- FeNbTe4 in Pmn21: r²SCAN+rVV10 volume 25.6 Å³/atom
- C17H18N2OS in P-1: r²SCAN+rVV10 volume 9.6 Å³/atom
- NaCaGeBr5 in C2/c: r²SCAN+rVV10 volume 32.0 Å³/atom
- A-site-ordered perovskite CaCu3Mn4O12: r²SCAN+U volume 9.3 Å³/atom [measured: volume = 9.49 Å³/atom (diffraction)]
- CuNb2CS2 in P3m1: DFT (r2SCAN) volume 14.7 Å³/atom
- C8H18N4O3 in C2/c: r²SCAN+rVV10 volume 7.3 Å³/atom
- Sr2IrCuAl4 in Amm2: DFT (r2SCAN) volume 21.8 Å³/atom
- CuMg6ZnO8 in P4/mmm: DFT (r2SCAN) volume 9.3 Å³/atom
- Na4TbY3S8 in R-3m: DFT (r2SCAN) volume 22.7 Å³/atom
- MgHf3P4 in P2/c: DFT (r2SCAN) volume 18.1 Å³/atom
- Ca2Ni4Ge3Si in P-4m2: DFT (r2SCAN) volume 15.8 Å³/atom
- Rb2KBi in P63/mmc: r²SCAN+rVV10 volume 47.8 Å³/atom
- Sr3Rh2Sb4 in C2/m: r²SCAN+rVV10 volume 26.8 Å³/atom
- Co3PdGa4 in Pmmm: DFT (r2SCAN) volume 12.5 Å³/atom
- OsBrCl4 in P-1: r²SCAN+rVV10 volume 25.1 Å³/atom
- BaCa3Mg2 in P4/mmm: DFT (r2SCAN) volume 38.6 Å³/atom